Benchmark for KPr(SO4)2 (P-1)

### Volume
| source | value | notes |
|---|---|---|
| r²SCAN | 13.34 Å³/atom | calculated |
| measured | 13.17 Å³/atom | diffraction |

### Density
| source | value | notes |
|---|---|---|
| r²SCAN | 3.86 g/cm³ | calculated |
| measured | 3.81 g/cm³ | pycnometry |
| measured | 3.9 g/cm³ | X-ray density |